Calculated properties

rVV10 run on GaGeTe (C2/m), +2.25% uniaxial strain along [100], other dimensions held (remark: doubtful: it relaxed to a cell whose proportions differ from the given one's by over 8%; without LO-TO splitting) finished: maximum zone-center phonon frequency (no LO-TO splitting) = 257 1/cm; vs expt.: unstrained GaGeTe (alpha, trigonal layered, R-3m): highest zone-centre phonon = 296 cm⁻¹ (300 K, Raman scattering)
rVV10 run on 1T-HfSe2 (P-3m1, no. 164) (remark: without LO-TO splitting) finished: maximum zone-center phonon frequency (no LO-TO splitting) = 206 1/cm
PBEsol run on P2Ru2Sc (I4/mmm, no. 139) (remark: without LO-TO splitting) finished: maximum zone-center phonon frequency (no LO-TO splitting) = 517 1/cm
PBEsol run on BaSrZnGe (R3m) (remark: without LO-TO splitting) finished: maximum zone-center phonon frequency (no LO-TO splitting) = 222 1/cm
PBEsol run on CuAuSn (I4/mmm) (remark: without LO-TO splitting) finished: maximum zone-center phonon frequency (no LO-TO splitting) = 182 1/cm
PBEsol run on MgZnSe2 (Pmn21) (remark: without LO-TO splitting) finished: maximum zone-center phonon frequency (no LO-TO splitting) = 269 1/cm
PET-MAD-S 1.6 (machine-learned potential) run on BaH4P4Sr3 (Imm2, no. 44) (remark: without LO-TO splitting) finished: maximum zone-center phonon frequency (no LO-TO splitting) = 2503 1/cm
HSE06 run on As3SSc4 (Cmmm, no. 65), -2% biaxial strain in the (001) plane (remark: without LO-TO splitting) finished: maximum zone-center phonon frequency (no LO-TO splitting) = 306 1/cm
PBEsol run on CaAg3Si2 (P6/mmm) (remark: without LO-TO splitting) finished: maximum zone-center phonon frequency (no LO-TO splitting) = 294 1/cm
PET-OMat-S+D3(BJ) (machine-learned potential) run on AsHg2I2 (P-1, no. 2) (remark: without LO-TO splitting) finished: maximum zone-center phonon frequency (no LO-TO splitting) = 226 1/cm
r2SCAN run on CoCs2FS2 (P-3m1, no. 164), +2.25% uniaxial strain along [0001], other dimensions held (remark: without LO-TO splitting) finished: maximum zone-center phonon frequency (no LO-TO splitting) = 329 1/cm
HSE03 run on Ir5Ti (Cmmm, no. 65) (remark: without LO-TO splitting) finished: maximum zone-center phonon frequency (no LO-TO splitting) = 267 1/cm
r2SCAN run on Pb5S4Se2Sn (P-3m1, no. 164), +2.4% biaxial strain in the (11-20) plane, other dimensions held (remark: without LO-TO splitting) finished: maximum zone-center phonon frequency (no LO-TO splitting) = 217 1/cm
PET-OMat-S (machine-learned potential) run on GaMnV (I4mm, no. 107), +1.5% uniaxial strain along [001], other dimensions held (remark: without LO-TO splitting) finished: maximum zone-center phonon frequency (no LO-TO splitting) = 305 1/cm
SevenNet-l3i5 (machine-learned potential) run on Al2Mo (Cmmm, no. 65), on the lattice of TaAl2 (remark: without LO-TO splitting) finished: maximum zone-center phonon frequency (no LO-TO splitting) = 345 1/cm
PBEsol run on LiTiNO (Pmmn) (remark: without LO-TO splitting) finished: maximum zone-center phonon frequency (no LO-TO splitting) = 638 1/cm